Calculated properties

Q: What does LDA give for cubic BaCl2 [Fm-3m, No. 225]?
A: The volume is 31 Å³/atom.
As measured, it has a volume of 32.95 Å³/atom (diffraction).